First-principles data

[DFT (PBEsol)] NiBaN (#62): cell volume per atom = 19.6 Å³ per atom
[r2SCAN meta-GGA] SnSr3OS4 (#8): cell volume per atom = 25.1 Å³ per atom
[r2SCAN meta-GGA] Tc2SrK2O5F2 (#129): cell volume per atom = 13.7 Å³ per atom
[r2SCAN meta-GGA] PtGe2 (platinum digermanide) (#225), spin polarization neglected: cell volume per atom = 18.1 Å³ per atom; vs observed: PtGe2 (Pnnm): volume = 17.39 Å³/atom (diffraction)